Compound & Space group & System & Functional & Remark & Theoretical band gap E_g [eV] & measured \\
\hline
Mo4Ti(0001) slab & R-3m, no. 166 & thickness t = 4.5 Å & HSE06 & - & 0.00 & - \\
Mg3N2(11-20) slab & R-3c, no. 167 & thickness t = 8.1 Å & PBEsol & - & 0.44 & bulk Mg3N2 (Ia-3): band gap 2.8 eV \\
AlPt8 & - & (100) slab, t_film ≈ 8 Å, surface ∥ parent {110}_cubic, outermost Pt → Ni & v2-sregTM & - & 0.00 & - \\
Al3Ti2W & Amm2, no. 38 & - & MS-PBEl & - & 0.00 & - \\
AsP3 & Pm, no. 6 & - & HSE12 & doubtful: the cells may differ in a second way, such as a distortion that only some of them made, so their differences needn't come from the stated change & 0.00 & - \\
Ti2Ge(101) slab & I4/mcm, no. 140 & thickness t = 15.6 Å & r2SCAN & - & 0.00 & - \\
Sn3GaPt2Ca2 & Cm, no. 8 & - & optPBE-vdW & - & 0.00 & - \\
Al5CuRh6(010) slab & Cmmm, no. 65 & thickness t = 12.6 Å & r²SCAN+D3(BJ)-ATM & - & 0.00 & - \\
Fe4Co3NiPt4 & Imm2 & - & r2SCAN & - & 0.00 & - \\
NiTaSi & Pnma, no. 62 & - & MVS & - & 0.00 & - \\
ordered W1.5Mo0.5Cr & P4/mmm, no. 123 & - & HSE12+SOC & - & 0.00 & - \\
SnCo4Sc5(110) slab & P4/mmm, no. 123 & thickness t = 6.5 Å & HSE06 & - & 0.00 & - \\